With DFT (r2SCAN), we obtain for WTaCuAl5 (P4/mmm) a C33 of 312.0 GPa, a C44 of 113.4 GPa, a Poisson's ratio (Voigt–Reuss–Hill average) of 0.236, an isotropic aggregate VP of 6.088 km s⁻¹, an aggregate shear-wave velocity VS of 3.580 km s⁻¹ and a Debye temperature derived from elastic moduli of 479.8 K.
As measured, LaRu2Si2 (I4/mmm) has a Debye temperature of 320 K (polycrystal, calorimetric, low-temperature specific heat). Calculations on LaRu2Si2 (I4/mmm) with DFT (PBEsol) yield a C33 of 182.4 GPa, a C44 of 75.37 GPa, a Poisson's ratio (Voigt–Reuss–Hill average) of 0.261, an isotropic aggregate VP of 5.635 km s⁻¹, an aggregate shear-wave velocity VS of 3.203 km s⁻¹ and a Debye temperature derived from elastic moduli of 409.3 K.
With DFT (r2SCAN), we obtain for Ge1 Si1 V1 (P4/nmm) a C33 of 333.0 GPa, a C44 of 180.3 GPa, a direction-averaged Drude plasma frequency of 4.648 eV, an ab-plane unscreened plasma frequency of 4.971 eV, an intraband plasma frequency ωp (E ∥ c) of 3.925 eV and a bulk resistivity × MFP, directional mean of 12.49 10⁻¹⁶ Ω m².
With DFT (PBEsol), we obtain for dihafnium silicide (Hf2Si) (I4/mcm) a C33 of 287.1 GPa, a C44 of 127.5 GPa, a Poisson's ratio (Voigt–Reuss–Hill average) of 0.216, an isotropic aggregate VP of 4.984 km s⁻¹, an aggregate shear-wave velocity VS of 2.999 km s⁻¹ and a Debye temperature derived from elastic moduli of 375.8 K.
Calculations on Pt1 Ru5 (R32) with DFT (PBEsol) yield a C33 of 670.8 GPa, a C44 of 149.8 GPa, a direction-averaged Drude plasma frequency of 5.884 eV, an ab-plane unscreened plasma frequency of 5.468 eV, an intraband plasma frequency ωp (E ∥ c) of 6.640 eV and a bulk resistivity × MFP, directional mean of 7.456 10⁻¹⁶ Ω m².
With DFT (PBEsol), we obtain for B1 Ca3 N3 (P4/mmm) ((001) biaxial strain, ε = -3.6%) a C33 of 149.5 GPa, a C44 of 10.25 GPa, a strain energy of 23.69 meV per atom, an average in-plane stress (tensile positive) of -7.825 GPa and a Poisson's ratio (Voigt–Reuss–Hill average) of 0.355.
As measured, MgH2O2 (P-3m1) has a C33 of 46.3 GPa (brucite, trigonal, single crystal, 300 K, Brillouin scattering) and a C44 of 21.7 GPa (brucite, trigonal, single crystal, 300 K, Brillouin scattering). Calculations on brucite (MgH2O2) with PBE+D3(BJ) yield a C33 of 78.46 GPa, a C44 of 29.84 GPa and a Poisson's ratio (Voigt–Reuss–Hill average) of 0.198.
With DFT (PBEsol), we obtain for Cd1 S2 Se1 Zn2 (I-4m2) a C33 of 90.71 GPa, a C44 of 33.68 GPa, a Poisson's ratio (Voigt–Reuss–Hill average) of 0.335, an isotropic aggregate VP of 4.584 km s⁻¹, an aggregate shear-wave velocity VS of 2.281 km s⁻¹ and a Debye temperature derived from elastic moduli of 271.8 K.
In the lab, ZrOs2 (P63/mmc) shows a Debye temperature of 346 K (polycrystal, calorimetric, low-temperature heat capacity). Calculations on ZrOs2 (P63/mmc) with DFT (PBEsol) yield a C33 of 424.4 GPa, a C44 of 81.14 GPa, a Poisson's ratio (Voigt–Reuss–Hill average) of 0.349, an isotropic aggregate VP of 5.144 km s⁻¹, an aggregate shear-wave velocity VS of 2.480 km s⁻¹ and a Debye temperature derived from elastic moduli of 326.1 K.
Calculations on B2 P1 Sb1 (R3m) with DFT (PBEsol) yield a C33 of 319.9 GPa, a C44 of 98.15 GPa, a Poisson's ratio (Voigt–Reuss–Hill average) of 0.169, a Vickers hardness (empirical model) of 16.52 GPa, an isotropic aggregate VP of 7.449 km s⁻¹ and an aggregate shear-wave velocity VS of 4.700 km s⁻¹.
Calculations on epsilon-titanium hydride (at p = 3 GPa) with DFT (PBEsol) yield a C33 of 182.8 GPa, a C44 of 24.93 GPa, a Poisson's ratio (Voigt–Reuss–Hill average) of 0.415, an isotropic aggregate VP of 7.051 km s⁻¹, an aggregate shear-wave velocity VS of 2.689 km s⁻¹ and a Debye temperature derived from elastic moduli of 478.8 K.
With DFT (PBEsol), we obtain for ordered Ge0.5Si0.5C (R3m) a C33 of 463.6 GPa, a C44 of 109.0 GPa, a Poisson's ratio (Voigt–Reuss–Hill average) of 0.180, an isotropic aggregate VP of 9.204 km s⁻¹, an aggregate shear-wave velocity VS of 5.752 km s⁻¹ and a Debye temperature derived from elastic moduli of 834.8 K.